Calculated properties

According to r2SCAN, monoclinic Ag8SbP2 (#12) has a crystal density of 8.356 g/cc, an average nearest-neighbor distance of 2.583 Å, a unit cell dimension a of 7.922 Å, a unit cell dimension b of 11.33 Å, a unit-cell parameter c of 4.672 Å and a cell angle beta (conventional cell) of 97.38 °. At the PET-OMAD-S (machine-learned potential) level, monoclinic GaIn5P4Sb2 (#6) (remark: without LO-TO splitting) shows a maximum zone-center phonon frequency (no LO-TO splitting) of 332 cm⁻¹. According to SevenNet-0 (machine-learned potential), orthorhombic ordered In0.2Ga0.8P0.6Sb0.4 (#44) (uniaxial [001] strain of +1.6%) has an energy relative to the unstrained structure of 0.981 meV/atom and an applied uniaxial stress (σ > 0 for tension) of 0.786 GPa. At the r2SCAN level, tetragonal YSc5N6 (#123) shows a volume of 12.1 Å³/atom. According to SCAN, tetragonal ordered Sc0.25In0.25Ga0.5N (#123) has a density of states N(E) averaged over approximately E_F ± 0.2 eV of 0.067 states/eV per atom. At the QSGW level, KMg4PAs2 (P4/mmm) (at 1 GPa) shows a theoretical minimum direct band gap of 2.126 eV. According to PBEsol, tetragonal RuCaO4 (#141) (under biaxial strain of -3% in the (001) plane, other dimensions fixed) (remark: doubtful) has a conduction-band effective mass of 3.01 m₀. According to PBEsol, monoclinic SnTi3O8 (#3) has a conduction-band effective mass of 1.50 m₀. According to TASK, tetragonal FeNb5 (#123) has a density of states N(E) averaged over approximately E_F ± 0.2 eV of 0.921 states/eV per atom, a spin polarization near the Fermi level of 8.54 % and a largest single-site spin moment (m_max) of 2.558 μB. As measured, FeTeCl7 (P1) has a volume of 29.35 Å³/atom (diffraction). According to PET-OMat-S+D3(BJ) (machine-learned potential), triclinic FeTeCl7 (#1) has a volume of 28.3 Å³/atom. In the lab, Cu2CdGeSe4 (I-42m) shows a = 5.747 Å (α, stannite type) and a density of 5.707 g/cm³ (stannite, 300 K, X-ray). At the r2SCAN level, tetragonal copper cadmium germanium selenide shows a unit cell dimension a of 5.777 Å, a unit-cell parameter c of 11.08 Å, a crystal density of 5.639 g/cc and an average nearest-neighbor distance of 2.440 Å. At the PET-OMAD-S (machine-learned potential) level, hexagonal AlSH (#187) shows a G_VRH of 12.50 GPa, an aggregate Young's modulus Y (VRH) of 35.94 GPa, an elastic modulus C11 of 148.0 GPa, an elastic modulus C12 of 144.9 GPa, an elastic modulus C13 of 24.34 GPa and an elastic modulus C33 of 191.6 GPa. According to rSCAN, hexagonal Ga6Al2Hf (#191) (remark: doubtful: the k-mesh, or the interpolation on it, may be too coarse) has a density of states N(E) averaged over approximately E_F ± 0.2 eV of 0.388 states/eV per atom. According to LDA, orthorhombic Ti5C4N (#71) (+2.25% (010) biaxial strain) has a density of states N(E) averaged over approximately E_F ± 0.2 eV of 0.216 states/eV per atom. According to PET-OMat-S (machine-learned potential), tetragonal Pd6MnCr (#123) has a volume of 14.9 Å³/atom. According to r²SCAN+rVV10, monoclinic K2Ge2Se5 (#14) (remark: doubtful) has a hole effective mass (harmonic mean over directions) of 1.845 m₀. At the WC level, tetragonal Ni2ZrP2 (#139) shows a density of states N(E) averaged over approximately E_F ± 0.2 eV of 0.378 states/eV per atom. According to PET-OMat-S (machine-learned potential), tetragonal Ni3Pt4Cr (#139) (uniaxial [001] strain of -1.2%) has an energy relative to the unstrained structure of 0.934 meV/atom and an applied uniaxial stress (σ > 0 for tension) of -1.829 GPa. At the r2SCAN level, triclinic ordered Mg0.5Zn0.25Cd0.25O (#1) (Cm atomic arrangement) shows a strong optical absorption onset E_onset at 10 μm⁻¹ of 3.749 eV, a reflectance (589 nm) of 11.65 %, an index of refraction at 589 nm of 2.036, an Im(ñ) at 589 nm of 0.000, an index of refraction at 193 nm of 2.091 and an Im(ñ) at 193 nm of 0.668. According to LDA, cubic NiCr4InSe8 (#216) (remark: doubtful) has a magnetization M of 0.78 μB per atom. According to r2SCAN, MgAl2Se2S2 (P-4) has a hole effective mass (harmonic mean over directions) of 1.323 m₀. At the MN15-L level, tetragonal Al5CoIr4 (#123) (+2.4% (001) biaxial strain) shows a theoretical band gap of 0.00 eV. Experiment gives SrSi2 (P4332) a volume of 23.04 Å³/atom (diffraction). At the PBEsol level, cubic strontium disilicide (#212) shows a volume of 22.8 Å³/atom. In experiments on GaS (P63/mmc) at ambient pressure, a = 3.587, c = 15.492 Å (quoted experimental value) and the density is 3.86 g/cm³ (298 K). At the HSE06+D3 level, β-gallium(II) sulfide (under an applied pressure of 4 GPa) shows a unit cell dimension a of 3.526 Å, a unit-cell parameter c of 14.73 Å, a crystal density of 4.262 g/cc, an average nearest-neighbor distance of 2.301 Å, a shortest S–neighbor distance in the first coordination shell of 2.301 Å and a largest S–ligand distance in the first coordination shell of 2.301 Å.